DFT results

Q: What does PBE+D3 give for a two-dimensional crystal of tin selenide SnSe$_2$?
A: The IP is 5.8 eV.

Task: estimate the GFN1-xTB (tight binding) result for Ga6P5As (Cm).
Answer: volume 23 Å3/atom

Q: What does LDA give for the cadmium mercury sulfide CdHgS$_2$ (P3m1) ((1+1) SL)?
A: The volume is 24 Å3/atom.

Task: estimate the SevenNet-0 (machine-learned potential) result for BaPbSn2O6 (P4/mmm).
Answer: formation energy per atom -1.8 eV per atom

In experiments on AlLaO3 (Pm-3m), the volume is 11.11 Å³/atom (diffraction).
Task: estimate the r2SCAN result for cubic perovskite AlLaO$_3$.
Answer: volume 11 Å3/atom

Q: What does PBE give for half-Heusler LuPtBi?
A: The volume is 25 Å3/atom.

Q: What does LDA give for Ba$_2$CuO$_2$Br (R$\bar{3}$m)?
A: The calculated electronic band gap is 2.2 eV.

Q: What does MACE-MPA-0+D3(BJ) (machine-learned potential) give for a two-dimensional crystal of BiSbSe$_2$Te?
A: The formation energy per atom is -0.2 eV per atom.

Task: estimate the PBEsol result for the Mo-W-Re compound MoWRe$_6$ (P$\bar{6}$m2) ((1+1) SL).
Answer: volume 15 Å3/atom

Task: estimate the WC result for Sc2InN3 (Immm) (remark: doubtful: it includes the strain energy of another functional's geometry).
Answer: formation energy per atom -1.5 eV per atom

Q: What does RPBE give for AlBNP (P3m1)?
A: The calculated electronic band gap is 1.4 eV.

Task: estimate the HSEsol result for a two-dimensional crystal of BiAsSe$_2$Te (parallel-stacked bilayer, Te on top of Bi).
Answer: calculated electronic band gap 0.8 eV

Q: What does LDA give for a two-dimensional crystal of GeSc$_2$Se$_2$Te$_2$ (remark: doubtful)?
A: The CBM depth below vacuum is 5.2 eV.

Task: estimate the r2SCAN result for LaBiTe$_2$F$_2$ (P3m1) ((2+2) SL).
Answer: formation energy per atom -2.0 eV per atom

Task: estimate the PBE result for LaScTaNbO8 (Cm) (1 + 1 superlattice) (remark: doubtful: it includes the strain energy of another functional's geometry).
Answer: formation energy per atom -3.0 eV per atom

Task: estimate the SevenNet-0 (machine-learned potential) result for trigonal Pd₂Ni₂SeSTe₂ (P3m1, #156) (2 + 2 superlattice) (remark: doubtful: it relaxed to a cell whose proportions differ from the given one's by over 8%).
Answer: volume 18 Å3/atom

Experiment gives Si0.5Ge0.5 (alloy, amorphous) an optical gap of 1.45 eV (film, hydrogenated a-Si,Ge:H, about 50 at.% Ge, glow discharge, Tauc plot).
Q: What does HSE06 give for SiGe (Pmma) (4 + 4 superlattice)?
A: The calculated electronic band gap is 1.0 eV.

Task: estimate the PBEsol result for Hf$_2$Zr$_2$CN$_3$ (C2/m) ((2+2) SL).
Answer: formation energy per atom -1.8 eV per atom

Task: estimate the PBE result for HfNbN2 (P-6m2).
Answer: volume 11 Å3/atom

Q: What does PBE give for the zirconium tin hafnium oxide ZrSnHf$_2$O$_8$ (Cmmm) ((2+2) SL)?
A: The volume is 13 Å3/atom.

Q: What does PBEsol give for Cs$_2$SnBr$_3$Cl$_3$ (R$\bar{3}$m) ((2+2) SL)?
A: The volume is 33 Å3/atom.

Task: estimate the rev-vdW-DF2 result for W4SeTe7 (Pm).
Answer: formation energy per atom -0.1 eV per atom

In the lab, HgTe (zincblende, F-43m) shows a density of 8.12 g/cm³ (300 K).
Q: What does PBE give for HgTe (P3221)?
A: The unit-cell edge length a is 4.740 angstrom, the unit cell dimension c is 10.41 angstrom, the ρ is 8.075 g/cm^3, the ⟨d$_{NN}$⟩ is 2.744 angstrom and the mean interatomic distance between mercury and its 2 nearest neighbouring atoms is 2.744 angstrom.

Task: estimate the PBE+D3(BJ) result for a sheet of In2SeS (remark: doubtful).
Answer: CBM depth below vacuum 4.5 eV

Task: estimate the PBEsol result for the Mn-Fe-Pt-Co compound MnFe$_3$Pt$_2$Co$_2$ (Amm2).
Answer: ρ 12.27 g/cm^3, ⟨d$_{NN}$⟩ 2.520 angstrom, unit-cell edge length a 3.733 angstrom, b-axis length 7.355 angstrom, unit cell dimension c 7.203 angstrom and mean interatomic distance between cobalt and its 12 nearest neighbouring atoms 2.581 angstrom

Experimentally, LaPtSi (I41md) has a band gap of 0 eV (tI12, a metal, no gap).
Q: What does r2SCAN give for the lanthanum platinum silicide LaPtSi (I4$_1$md)?
A: The calculated electronic band gap is 0.0 eV.

Task: estimate the LDA result for Sr$_2$SeS (P4/mmm) ((1+1) SL) (remark: doubtful).
Answer: average electron effective mass 0.40 m₀

Task: estimate the PBEsol result for the Co-Rh-Ni-Cu compound CoRhNi$_2$Cu$_2$ (Pmm2) ((1+1) SL).
Answer: electronic DOS in a window of about ±0.4 eV centered on the Fermi energy 1.221 states/eV per atom, spin polarization near the Fermi level -49.21 % and maximum local spin moment 1.705 Bohr magnetons

Task: estimate the SevenNet-0 (machine-learned potential) result for the tantalum niobium vanadium nitride Ta$_4$NbVN$_6$ (P$\bar{6}$) ((1+1) SL).
Answer: second-order elastic constant C$_{44}$ 86.13 GPa

Q: What does rev-vdW-DF2 give for a sheet of GeBi2Te4 (two layers, parallel, Te over a deeper Te)?
A: The IP is 5.0 eV.

Q: What does LDA give for a sheet of Sc2SeTe2 (two layers, parallel, Te over Se) (remark: doubtful)?
A: The IP is 5.6 eV.

Q: What does PET-OMAD-S+D3(BJ) (machine-learned potential) give for a sheet of CdCl2 (two layers, parallel, Cl over a deeper Cl)?
A: The interlayer binding energy of the bilayer is 0.262 J/m^2.